{"compound": "V2MnFe", "space_group": "P4/mmm", "method": "DFT-r2SCAN", "remark": "doubtful", "E_f [eV atom⁻¹]": -0.16}
{"compound": "TaPbPCl", "space_group": "P3m1", "system": "freestanding sheet, 1 layer", "method": "PBE+D3(BJ)", "E_f [eV atom⁻¹]": -0.53}
{"compound": "ThTe2I2", "space_group": "C2/m", "system": "freestanding sheet, 1 layer", "method": "DFT (LDA)", "remark": "doubtful: it includes the strain energy of another functional's geometry", "E_f [eV atom⁻¹]": -1.11}
{"compound": "In3GaN3As", "space_group": "P3m1", "method": "PET-OMat-S (machine-learned potential)", "E_f [eV atom⁻¹]": 0.10}
{"compound": "ferroelectric LiTaO3", "space_group": "R3c", "method": "DFT-PBEsol", "E_f [eV atom⁻¹]": -2.79, "experiment": "formation enthalpy = -1416 kJ/mol (rhombohedral, powder, 298 K, oxide melt solution calorimetry with thermochemical cycle)"}
{"compound": "ZnIn2Te2Se2", "space_group": "Fmm2", "method": "PBE+D3(BJ)", "E_f [eV atom⁻¹]": -0.41}
{"compound": "CuAu3Ag2Sn2", "space_group": "Pn-3m", "method": "PET-OMat-S (machine-learned potential)", "E_f [eV atom⁻¹]": -0.02}
{"compound": "SnGeSe4", "space_group": "C2/m", "system": "freestanding sheet, 1 layer", "method": "PBE+D3", "remark": "doubtful: it includes the strain energy of another functional's geometry", "E_f [eV atom⁻¹]": -0.15}